B2 ZrRh: calculated and measured properties

Lattice constant a: calculated: DFT-r2SCAN 3.279 Å; DFT-PBEsol 3.255 Å; DFT-PBE 3.294 Å | measured: 3.295 Å (diffraction); 3.255 Å (CsCl-type, high-temperature form)
Volume: calculated: vdW-DF-cx 17.36 Å³/atom; DFT-HSE06 17.48 Å³/atom; AM05 17.16 Å³/atom; optB88-vdW 17.79 Å³/atom; DFT-PBE 17.88 Å³/atom; MS2 17.51 Å³/atom; PET-MAD-S 1.6 (machine-learned potential) 17.95 Å³/atom; DFT-PBEsol 17.22 Å³/atom; MACE-MPA-0 (machine-learned potential) 18.03 Å³/atom; DFT (LDA) 16.83 Å³/atom; SOGGA11 17.87 Å³/atom; revTPSS 17.36 Å³/atom; DFT-r2SCAN 17.66 Å³/atom; PET-OMat-S (machine-learned potential) 17.88 Å³/atom | measured: 17.24 Å³/atom (diffraction); 17.89 Å³/atom (diffraction)